Calculated properties

Crystal	Space group	Functional	Volume at 300 K with vibrations by PBEsol [Å³ per atom]	experimental value
SrMgTl2	Fm-3m	PBEsol, at 300 K with vibrations	28.08	-
Li2NiPb	F-43m	PBEsol, at 300 K with vibrations	15.34	-
Mg2Pd5ZnB2	P4/mbm	PBEsol, at 300 K with vibrations	13.39	-
ZrGeSb	P4/nmm	PBEsol, at 300 K with vibrations	20.78	-
Er2Pd6Be	Fm-3m	PBEsol, at 300 K with vibrations	15.85	-
Ni5Ga3	Cmmm	PBEsol, at 300 K with vibrations	11.57	volume 11.92 Å³/atom (diffraction)
LaTh3	Pm-3m	PBEsol, at 300 K with vibrations	30.98	-
Dy2Pt4Ga3	Cmce	PBEsol, at 300 K with vibrations	17.59	-